DFT results

PBE run on ordered Hf₀.₅Zr₀.₅SnO₄ (space group Cmm2, No. 35) finished: calculated band gap = 2.5 eV
PBEsol run on MoFeB (space group P6̄2m, No. 189), fixed NbFeB cell finished: calculated band gap = 0.0 eV
HSE06@PBE run on Cd₃F₂Br₄ (space group I4/mmm, No. 139), biaxial ε_∥ = +1.6%, (001) plane finished: calculated band gap = 2.9 eV
MS2 run on nickeline (NiAs) (space group P6₃/mmc, No. 194), under 15 GPa pressure finished: calculated band gap = 0.0 eV [experiment: NiAs (niccolite, P63/mmc) at ambient pressure: band gap = 0 eV (metallic, no gap)]
PW91 run on rock-salt AlAs (space group Fm-3m) finished: calculated band gap = 0.0 eV [experiment: AlAs (F-43m): band gap = 2.16 eV (approximate)]
HSE06 run on GeSi₂O₆ (space group C222, No. 21), biaxial ε_∥ = -1.5%, (001) plane finished: calculated band gap = 6.5 eV
PBE run on ordered InAl₀.₅Ga₀.₅S₃ (space group P1, No. 1) finished: calculated band gap = 1.5 eV
PBE run on BiSb₃Se₄Te₂, two-dimensional crystal finished: calculated band gap = 0.9 eV
GW (G₀W₀@PBE) run on rutile GeO2 (space group P42/mnm) finished: calculated band gap = 3.1 eV [experiment: band gap = 4.6 eV (rutile, single crystal, spectroscopic ellipsometry)]
HSE03 run on ordered Ba₀.₅Ca₀.₅TiO₃ (space group I4̄2m, No. 121), biaxial ε_∥ = +3.6%, (100) plane finished: calculated band gap = 3.1 eV
HSE06@PBE run on YInGaN₃ (space group C2/m, No. 12) finished: calculated band gap = 1.5 eV
HSE06@PBE run on andalusite (Al₂SiO₅), +4.5% axial strain along [001] at fixed cross-section finished: calculated band gap = 6.4 eV [experiment: unstrained Al2SiO5 (andalusite, Pnnm): band gap = 9.2 eV (300 K, normal-incidence specular reflectance)]
HSE06@PBE run on In2AlSb3 (space group C2221) finished: calculated band gap = 0.8 eV
LDA (VWN) run on LiInSe₂ (space group I4/mcm, No. 140) finished: calculated band gap = 1.1 eV [experiment: LiInSe2 (Pna21): band gap = 2.85 eV]
PBE+D3(BJ) run on CdCaH2F2 (space group Cmmm) finished: calculated band gap = 3.1 eV
PBEsol run on Sr₂TiMnO₆ (space group P4/mmm, No. 123), +2% axial strain along [100] at fixed cross-section (remark: not the ground state) finished: calculated band gap = 0.0 eV
revTPSS run on YAu₄Al₈ (space group I4/mmm, No. 139) finished: calculated band gap = 0.0 eV
PBE+D3(BJ) run on ordered Cd₀.₅Zn₀.₅SnO₃ (space group R3, No. 146) finished: calculated band gap = 1.3 eV
PBE run on LiGeNbO₅ (space group Pnma, No. 62), -0.5% [100] uniaxial strain finished: calculated band gap = 3.5 eV
optB88-vdW run on SrSnBr₄ (space group P4/nmm, No. 129) finished: calculated band gap = 2.2 eV
PBE run on MgAu2C2 (space group P-3m1) finished: calculated band gap = 0.0 eV
PBEsol+D3 run on CdHgZnSe3 (space group P3m1), on the lattice of CdHgZnS3 (remark: doubtful: the gap is so narrow that the bands may be crossed or inverted) finished: calculated band gap = 0.1 eV
rev-vdW-DF2 run on HfSSe (space group P3m1, No. 156), biaxial ε_∥ = -0.5%, (0001) plane finished: calculated band gap = 0.6 eV
LDA run on rutile SnO₂, under +0.75% shear between [100] and [001] finished: calculated band gap = 0.5 eV [experiment: unstrained SnO2 (P42/mnm): band gap = 3.6 eV (300 K, optical)]
PBE0@PBE run on CaMgF₄ (space group P4/mmm, No. 123), biaxial ε_∥ = -2%, (100) plane finished: calculated band gap = 9.2 eV
r2SCAN run on PtNiAl₃ (space group P3m1, No. 156), biaxial ε_∥ = +3%, (0001) plane finished: calculated band gap = 0.0 eV
HSE06@PBE run on cubic double perovskite Ba₂YNbO₆, biaxial ε_∥ = -1%, (111) plane finished: calculated band gap = 4.9 eV [experiment: unstrained Ba2YNbO6 (Fm-3m): band gap = 3.8 eV (powder, diffuse reflectance)]
PBE0 run on Cd2ZnTe3 (space group Imm2), +1.5% uniaxial strain along [001], other dimensions held finished: calculated band gap = 2.3 eV
PW91+U run on SrFeCO₂ (space group P4/mmm, No. 123), -4.5% [001] uniaxial strain finished: calculated band gap = 0.0 eV
r2SCAN run on Hf₄CN₃ (space group Pm3̄m, No. 221), biaxial ε_∥ = -1%, (001) plane finished: calculated band gap = 0.0 eV
HSE06@PBE run on ordered Mg₀.₅Zn₀.₅S₀.₅Se₀.₅ (space group Pmm2, No. 25) finished: calculated band gap = 2.9 eV
LAK run on HfTi₂IrSi₄ (space group Pm, No. 6), biaxial ε_∥ = +1.5%, (001) plane finished: calculated band gap = 0.0 eV